CaTa2O6 (space group Pnma) was studied in BLYP (remark: of the electrons alone, at long wavelengths), where its optical refractive index equals 2.20 and its Δn equals 0.213.
Within LAK, thorium oxide selenide (ThOSe) (space group No. 129) is found to have a formation energy from the elements of -3.21 eV atom⁻¹.
Within AM05, B6O (space group R-3m) is found to have a lattice parameter a of 5.367 Å and a lattice parameter c of 12.261 Å. When B6O (R-3m) is measured, a = 5.367, c = 12.325 Å.
Pb3O4 (space group P42/mbc) was studied in B3LYP, where its computed minimum direct energy gap equals 2.48 eV.
Cd4As2Br3 (space group No. 205) was studied in r2SCAN, where its formation energy from the elements equals -0.64 eV atom⁻¹.
Within revPBE+D3, rock-salt CaO (space group Fm-3m) is found to have a high-frequency dielectric constant of 3.77. In the lab, CaO (Fm-3m) shows an electronic permittivity of 3.28 (square of refractive index, labelled sodium D line).
eskolaite (chromic oxide) was studied in revPBE (remark: of the electrons alone, at long wavelengths), where its optical refractive index equals 3.06 and its Δn equals 0.119. In experiments on it, the refractive index is 2.551 (visible).
cubic perovskite strontium metagermanate was studied in optB86b-vdW, where its formation energy from the elements equals -2.41 eV atom⁻¹.
Pb7Bi4Se13 (space group C2/m) was studied in HSE06, where its computed minimum direct energy gap equals 1.05 eV. Experiment gives it a band gap of 0.23 eV (diffuse reflectance).
Within revTPSS, C15 CaAl2 (space group Fd-3m) is found to have an aggregate shear modulus of 45.0 GPa, a Young's modulus (isotropic average) of 108 GPa, a ν_iso of 0.201, a C11 of 122 GPa, a C12 of 29.4 GPa and a C13 of 29.4 GPa. Experiment gives it a Young's modulus of 85.5 GPa (nanoindentation) and a C11 of 97 GPa.
L21 GaVCo2 was studied in r2SCAN+D3, where its net magnetization equals 0.50 Bohr magnetons per atom. Experiment gives it a saturation moment per atom of 0.48 μB.
delafossite palladium cobalt oxide was studied in optB86b-vdW, where its formation energy from the elements equals -1.00 eV atom⁻¹.